SrNi4C [P6/mmm] was studied in r²SCAN, where its mean Bader charge (Sr) equals 1.27 e, its mean Bader charge (Ni) equals -0.07 e and its mean Bader charge (C) equals -1.00 e.
Sr₁₃Mg₂ [P-1, triclinic] was studied in r²SCAN (remark: metallic, and in good metals electrons carry most of the heat), where its bulk over shear modulus equals 1.75, its longitudinal sound speed equals 3.01 km/s, its transverse sound speed equals 1.71 km/s, its mean sound speed equals 1.90 km/s, its Debye temperature equals 152 K and its minimum lattice thermal conductivity equals 0.26 W/(m K).
Within r2SCAN+rVV10, Ca₃Te₂Se [P-3m1, trigonal] is found to have an electron effective mass of 0.38 electron masses.
Within r²SCAN, Ta₂Ir₃B₅ [Imm2, orthorhombic] is found to have a states at the Fermi level of 0.25 per eV per atom.
Within r²SCAN, Ba₄PtAs [I4/mcm, tetragonal] (remark: metallic, and in good metals electrons carry most of the heat) is found to have a bulk over shear modulus of 2.72, a longitudinal sound speed of 2.57 km/s, a transverse sound speed of 1.28 km/s, a mean sound speed of 1.43 km/s, a Debye temperature of 125 K and a minimum lattice thermal conductivity of 0.24 W/(m K).
La₄S₃ [R-3m, rhombohedral] was studied in HSE06, where its computed band gap equals 0.00 eV.
Within r²SCAN, Ca₂ScZrO₆ [P2₁/c, monoclinic] is found to have an elastic constant (C44) of 59.7 GPa, an elastic constant (C55) of 50.1 GPa, an elastic constant (C66) of 73.2 GPa, an elastic constant (C15) of 0.5 GPa, an elastic constant (C25) of 5.1 GPa and an elastic constant (C35) of -1.1 GPa.
Within r²SCAN, Sc₆GaS₄ [Cmcm, orthorhombic] is found to have a permittivity at 633 nm (ε1) of -4.9 and a permittivity at 633 nm (ε2) of 13.
Within r2SCAN+U+rVV10, CuFe2Cl8 [C2/m] is found to have a distance to the next valence band of its spin of 0.22 eV.
TbZn₁₂ [I4/mmm, tetragonal] was studied in r²SCAN, where its wavelength (dip in reflectance) equals 660 nm and its reflectance (dip in reflectance) equals 60 %.
W₄Mo₃ [I4/mmm, tetragonal] was studied in r²SCAN, where its mean Bader charge (W) equals -0.06 e and its mean Bader charge (Mo) equals 0.07 e.
C18H8Ag3N3O3 [C2/c] was studied in r2SCAN+rVV10, where its distance to the next valence band equals 0.13 eV.
LaFe3(BO3)4 [R32] was studied in r2SCAN+U, where its electron density of states mass equals 22 m_e, its effective density of conduction states at 300 K equals 2.7e+21 per cm³, its distance to the next conduction band of its spin equals 0.01 eV, its hole mass equals 3.0 m_e, its hole density of states mass equals 3.0 m_e and its effective density of valence states at 300 K equals 1.3e+20 per cm³.
DyAl₃ [R-3m, rhombohedral] was studied in r²SCAN, where its states at the Fermi level equals 0.29 per eV per atom.
Within r2SCAN+rVV10, Ba₂Sn₃Bi₂ [C2/m, monoclinic] is found to have a mean Bader basin volume (Ba) of 29.8 Å³, a mean Bader basin volume (Sn) of 34.2 Å³ and a mean Bader basin volume (Bi) of 39.8 Å³.
Cu₃Nb₂O₈ [P-1, triclinic] was studied in r2SCAN+U, where its largest spin moment within a sphere equals 0.72 μB. As measured, Cu3Nb2O8 (P-1) has an ordered moment of 0.69 μB (triclinic, polar helicoidal magnetic phase, powder, for Cu, 1.6 K).
Within r²SCAN, Cr₆NiRh₅ [Immm, orthorhombic] is found to have a mean Bader basin volume (Cr) of 10.5 Å³, a mean Bader basin volume (Ni) of 12.9 Å³ and a mean Bader basin volume (Rh) of 16.7 Å³.
Within r²SCAN, Y6RuS4 [Cmcm] is found to have a resistivity times mean free path along worst axis of 51.2 ×10⁻¹⁶ Ω m².
Within r²SCAN, Co5Ni [Cm] is found to have an elastic constant (C46) of -15.3 GPa.
Ni₂CrSnO₆ [R3, rhombohedral] was studied in HSE06, where its sizes of the largest moments within atomic spheres (Cr) equals 2.36 μB and its sizes of the largest moments within atomic spheres (Ni) equals 1.53 μB.
PaSe₂S [P2₁/m, monoclinic] was studied in HSE06, where its computed band gap equals 0.00 eV.
WFe₂Ni₉ [P4/mmm, tetragonal] was studied in r²SCAN, where its resistivity times mean free path along worst axis equals 152 ×10⁻¹⁶ Ω m².
Within r²SCAN, Y₂MgFeC [P4/mmm, tetragonal] is found to have a mean Bader basin volume (Y) of 18.0 Å³, a mean Bader basin volume (Mg) of 24.2 Å³, a mean Bader basin volume (Fe) of 21.8 Å³ and a mean Bader basin volume (C) of 15.4 Å³.
potassium electro-sodalite (K₄Al₃Si₃O₁₂) was studied in r²SCAN, where its volume equals 18.1 Å³ per atom.